Calculated properties

LDA predicts that ordered In0.75Al0.25B2 (P6/mmm, No. 191) has an electronic density of states near the Fermi level (within about 0.4 eV) of 0.286 states/eV per atom.
HSE06 predicts that Si3GeSn2 (P3m1) has an electronic density of states near the Fermi level (within about 0.4 eV) of 0.109 states/eV per atom.
HSE06 gives Ti3Nb3CN5 (P3m1, No. 156) (in the unit cell of Ti3Cr3CN5) an electronic density of states near the Fermi level (within about 0.4 eV) of 0.323 states/eV per atom.
r2SCAN+rVV10 gives Nb2Sn3Te10 (P-3m1) an electronic density of states near the Fermi level (within about 0.4 eV) of 0.520 states/eV per atom.
PBEsol gives Zr2Ti3Si4 (P2_1/c, No. 14) an electronic density of states near the Fermi level (within about 0.4 eV) of 0.619 states/eV per atom.
LDA gives CaMnRuSi2 (I-4m2, No. 119) (parallel spins) an electronic density of states near the Fermi level (within about 0.4 eV) of 0.596 states/eV per atom, a spin polarization near the Fermi level of -13.25 % and a largest on-site spin moment of 2.124 Bohr magnetons.
PBEsol gives V2GeO6 (C2/m, No. 12) (spin-restricted) an electronic density of states near the Fermi level (within about 0.4 eV) of 0.743 states/eV per atom and a ΔE with respect to the FM-initialized state of 55.86 meV per V atom.
r²SCAN predicts that Cr6FePd5 (Immm, No. 71) has an electronic density of states near the Fermi level (within about 0.4 eV) of 1.176 states/eV per atom, a spin polarization near the Fermi level of 21.02 % and a largest on-site spin moment of 2.986 Bohr magnetons.
r2SCAN+rVV10 gives Sc6TeSe4 (C2/m, No. 12) (in the unit cell of Sc6TeS4) an electronic density of states near the Fermi level (within about 0.4 eV) of 0.549 states/eV per atom.
HSE06 predicts that Sn3Ge2Si (P3m1, No. 156) (biaxial ε∥ = -1.5%, (0001) plane) has an electronic density of states near the Fermi level (within about 0.4 eV) of 0.095 states/eV per atom.
HSE06 gives W3Te4 (P63/m) an electronic density of states near the Fermi level (within about 0.4 eV) of 0.422 states/eV per atom.
SOGGA predicts that MnFe6Ge6 (Immm, No. 71) has an electronic density of states near the Fermi level (within about 0.4 eV) of 0.777 states/eV per atom, a spin polarization near the Fermi level of -40.18 % and a largest on-site spin moment of 3.666 Bohr magnetons.
r²SCAN gives NbSi2C3 (P3m1, No. 156) an electronic density of states near the Fermi level (within about 0.4 eV) of 0.204 states/eV per atom.
rev-vdW-DF2 gives Al3B3N5Sb (Cm, No. 8) an electronic density of states near the Fermi level (within about 0.4 eV) of 0.163 states/eV per atom.
BEEF-vdW gives PtNb2S6 (P-1, No. 2) (ordered, space group Cm) an electronic density of states near the Fermi level (within about 0.4 eV) of 0.446 states/eV per atom.
PBEsol gives Ru5NiSi6 (C2/m, No. 12) (-2% axial strain in the [010] direction) an electronic density of states near the Fermi level (within about 0.4 eV) of 0.433 states/eV per atom, a strain energy of 3.242 meV/atom and a stress along the uniaxial loading direction (positive for tension) of -3.938 GPa.
vdW-DF2 predicts that SnGe6S2Se5 (C2/m, No. 12) has an electronic density of states near the Fermi level (within about 0.4 eV) of 0.047 states/eV per atom.
AM05 predicts that Cs2CrClBr5 (I4mm, No. 107) (ferromagnetic (110) planes stacked antiferromagnetically) has an electronic density of states near the Fermi level (within about 0.4 eV) of 0.979 states/eV per atom and a largest on-site spin moment of 2.238 Bohr magnetons.
PBEsol predicts that CrAg4 (P-1, No. 2) (in the unit cell of CrPt4) has an electronic density of states near the Fermi level (within about 0.4 eV) of 0.457 states/eV per atom and a largest on-site spin moment of 3.471 Bohr magnetons.
SCAN+rVV10 gives ordered Sn1.75Si0.25C (P3m1, No. 156) an electronic density of states near the Fermi level (within about 0.4 eV) of 0.282 states/eV per atom.
PBEsol gives AgMg5 (I4/mcm, No. 140) (in the unit cell of AgCd5) an electronic density of states near the Fermi level (within about 0.4 eV) of 0.386 states/eV per atom.
r2SCAN+SOC gives Ru6Ag6CuNi3 (Fmm2, No. 42) (+6.75% shear deformation between [001] and [100]) an electronic density of states near the Fermi level (within about 0.4 eV) of 0.978 states/eV per atom.
PBEsol predicts that HfTiZr2Pt2Si6 (Cm, No. 8) has an electronic density of states near the Fermi level (within about 0.4 eV) of 0.528 states/eV per atom.
SCAN predicts that Ti5TaRu6 (Cmmm, No. 65) has an electronic density of states near the Fermi level (within about 0.4 eV) of 0.399 states/eV per atom.
vdW-DF-cx predicts that AgIn8Bi2 (C2/m, No. 12) (biaxial ε∥ = -3.6%, (100) plane) has an electronic density of states near the Fermi level (within about 0.4 eV) of 0.454 states/eV per atom.
When UAs2 (P4/nmm) is measured, the ordered moment is 1.61 μB (for U). r²SCAN predicts that uranium diarsenide (Pnma, No. 62) has an electronic density of states near the Fermi level (within about 0.4 eV) of 0.706 states/eV per atom, a spin polarization near the Fermi level of 83.61 % and a largest on-site spin moment of 2.125 Bohr magnetons.
PBEsol+U gives La3Cu2O7 (I4/mmm) an electronic density of states near the Fermi level (within about 0.4 eV) of 0.204 states/eV per atom.
PBEsol predicts that MoRuIrO6 (P-3m1) has an electronic density of states near the Fermi level (within about 0.4 eV) of 0.352 states/eV per atom and a spin polarization near the Fermi level of -23.13 %.
BEEF-vdW gives Pt2NiAgCo8 (P2/m, No. 10) (-2% axial strain in the [010] direction) an electronic density of states near the Fermi level (within about 0.4 eV) of 1.049 states/eV per atom, a spin polarization near the Fermi level of -69.17 % and a largest on-site spin moment of 1.760 Bohr magnetons.
PBEsol predicts that W2MoSiC4 (P3m1, No. 156) (biaxial ε∥ = -3%, (0001) plane) has an electronic density of states near the Fermi level (within about 0.4 eV) of 0.473 states/eV per atom, a strain energy of 26.24 meV/atom and an average in-plane stress (σxx + σyy)/2 (tensile > 0) of -12.62 GPa.
LDA predicts that NbWMo2Si2Ge6 (Imm2) has an electronic density of states near the Fermi level (within about 0.4 eV) of 0.307 states/eV per atom.
PBEsol predicts that Sc8Co4SnSb3 (Cm, No. 8) has an electronic density of states near the Fermi level (within about 0.4 eV) of 0.495 states/eV per atom.